Hf2SbS5I in C2/m; r2SCAN+rVV10; volume: 25.6 Å³ per atom
chromium(IV) fluoride (CrF₄) in I4₁md, no. 109; r²SCAN; volume: 11.9 Å³ per atom [experimental value: CrF4 (C2/c): volume = 12.42 Å³/atom (diffraction)]
UGeN in Cmcm, no. 63; PBE; volume: 16.7 Å³ per atom
Be₃Cr₂Mg in P6₃/mmc, no. 194; r²SCAN; volume: 11.8 Å³ per atom
CdPd₂HfSb₂ in I4̄2d, no. 122; r²SCAN; volume: 21.6 Å³ per atom
double perovskite TaLa₂LiO₆; PBE; volume: 13.3 Å³ per atom
ZrLiAsS in R3m, no. 160; HSE06; volume: 19.4 Å³ per atom
ε-FeO(OH) in Pmn21; PBE; volume: 8.4 Å³ per atom [experimental value: volume = 8.19 Å³/atom (diffraction)]
FeMg₂LaH₈ in P3̄m1, no. 164; r²SCAN; volume: 9.1 Å³ per atom
Ca2CrRuO6 in P21/c; r²SCAN; volume: 11.0 Å³ per atom
Sr2MgTeO6 in C2/m; r²SCAN; volume: 12.4 Å³ per atom
PbCuO3 in Cc; r²SCAN; volume: 12.0 Å³ per atom
K₂As in R3̄m, no. 166; HSE06; volume: 34.2 Å³ per atom
Ga₂CuLiO₄ in Pc, no. 7; r2SCANh; volume: 11.2 Å³ per atom
Be₂SrP₂ in I4/mmm, no. 139; PBE; volume: 16.8 Å³ per atom
praseodymium disilicide (PrSi₂) in I4₁/amd, no. 141; r²SCAN; volume: 21.1 Å³ per atom
lead sulphate (PbSO₄) in Cmcm, no. 63; PBE; volume: 15.9 Å³ per atom
AgLaSe₂ in Amm2, no. 38; HSEsol; volume: 25.3 Å³ per atom
K3W5O15 in P4/mbm; r²SCAN; volume: 12.8 Å³ per atom
ordered Ba₀.₅Sr₀.₅HgO₂ in P2/m, no. 10; HSEsol; volume: 21.3 Å³ per atom
Ag₂CsF₅ in I4₁md, no. 109; r2SCAN+rVV10; volume: 18.7 Å³ per atom
ZnAl2S4 in I41/a; r²SCAN; volume: 25.6 Å³ per atom [experimental value: ZnAl2S4 (Fd-3m): volume = 17.88 Å³/atom (diffraction)]
beryllium sulphate (BeSO₄) in Pc, no. 7; PBE0; volume: 11.9 Å³ per atom [experimental value: BeSO4 (I-4): volume = 11.59 Å³/atom (diffraction)]
NiScSi₂ in Cmcm, no. 63; r²SCAN; volume: 14.0 Å³ per atom